DFT results

HSE06@PBE predicts that PdCs2I2F4 (C2/m) (+2.4% equibiaxial strain in (010)) has a calculated band gap Eg of 1.52 eV. LAK predicts that Pb2TeO5 (C2/m) has an atomic volume of 18.0 Å³ per atom. In the lab, Pb2TeO5 (Cc) shows a volume of 14.62 Å³/atom (diffraction).